Computed values

[WC] O₄TaW (Cmmm), Br(O) (next to 2 Ta and 1 W), 3.12% Br-doped: density of states within about 0.4 eV of the Fermi level = 0.425 states/eV per atom
[DFT-PBEsol] GaS, As substituting for S in a sheet, 1 in 18: calculated widest gap near the Fermi level = 1.818 eV, calculated gap between filled and empty levels = 0.164 eV
[DFT-PBE] LiNbO3-type lithium osmate, (11-20) surface plane, slab thickness = 5.0 Å: work function = 5.10 eV
[AM05] epsilon-FeSi-type nickel monosilicide: formation energy = -0.54 eV per atom [measured: NiSi (Pnma): formation enthalpy -86.3 kJ/mol]
[vdW-DF-cx] MgSnP2 (P3m1), C substituting for P (next to 1 Mg and 3 Sn), 1 in 18 (remark: doubtful): net spin moment of the cell = 0.011 μB, largest spin moment on one atom = 0.001 μB
[DFT-PBE] Ag (Fm-3m): volume = 17.8 Å³ per atom [measured: volume 17.06 Å³/atom (diffraction)]
[DFT-r2SCAN] AuPd (R-3m), v(Pd)⁰, 32 atoms/cell: mean outward shift of the defect site's first shell of neighbours = -0.030 Å, largest shift of a host atom = 0.049 Å
[DFT-HSE06] Al₂AsP (R3m), (11-20) surface plane, slab thickness = 9.9 Å: ionization potential = 5.96 eV
[DFT-PBE] KMnS₂ (C2/c), (001) surface plane, slab thickness = 9.7 Å (remark: doubtful): largest spin moment on one atom = 3.119 μB
[PET-OMAD-S (machine-learned potential)] GeSiTi (C2/c), v(Ti)⁰, 36-atom supercell, referenced to the pure elements: formation energy = 3.54 eV
[PET-OMat-S (machine-learned potential)] trigonal strontium digermanide, (11-20) surface plane, slab thickness = 10.5 Å: surface energy = 0.64 J/m²
[r2SCAN+rVV10] AgBiCl₂O (Cmcm), 2D sheet, thickness 1 layer: electron affinity = 3.63 eV
[DFT-PBEsol] Al₄AsB₄P₆Sb (Imm2): energy of mixing from B2Al2P3As and B2Al2P3Sb in the Amm2 structure = 3.117 meV/atom
[PET-OMat-S (machine-learned potential)] GeSiSn₂ (R3m), In(Sn) (next to 1 Ge and 3 Si), 1 of 14 replaced: substitution energy = 0.29 eV
[PET-OMat-S (machine-learned potential)] Al₃BP₄ (P-43m): volume = 18.3 Å³ per atom
[DFT-PBE] Mg₂O₈Ti₃ (C2/m), (100) surface plane, slab thickness = 14.6 Å: mean distance to the nearest neighbour = 1.943 Å, distance between the film's outermost nuclei = 12.67 Å, shortest distance between two atoms = 1.879 Å
[GFN1-xTB (tight binding)] CSi₅ (C2/m): density of states within about 0.4 eV of the Fermi level = 0.148 states/eV per atom
[DFT-PBEsol] MoN (molybdenum mononitride) (P6₃/mmc): lattice constant a = 2.829 Å, lattice constant c = 11.29 Å, density = 9.328 g/cm³, mean distance to the nearest neighbour = 2.144 Å, shortest distance between two atoms = 2.129 Å [measured: MoN (hexagonal): density 9.2 g/cm³ (298 K)]
[HSE06@PBE] β-germanium(IV) nitride (P6₃/m), (0001) surface plane, slab thickness = 4.7 Å: electron affinity = 5.59 eV
[vdW-DF] Al₂CdSb₄Sn (Cm), (010) surface plane, slab thickness = 4.5 Å (remark: doubtful: it includes the strain energy of another functional's geometry): surface energy = 0.39 J/m²
[DFT-PBE] Al₉Ba₄Sr (R3m): calculated band gap = 0.00 eV
[AM05] AlInN₂ (P3m1), v(Al)⁰, biaxial ε∥ = +1.6%, (0001) plane in the ordered lattice's basis, cell size 36 atoms: net spin moment of the cell = 2.946 μB, largest spin moment on one atom = 0.578 μB
[PET-MAD-S 1.6 (machine-learned potential)] GeSi3 (Cm), Ga substituting for Si (site 6 of 9), 1 in 18: substitution energy = 0.15 eV
[PET-OMAD-S (machine-learned potential)] AlAsIn₂Sb₂ (P3m1), (11-20) surface plane, slab thickness = 6.6 Å: surface energy = 0.51 J/m²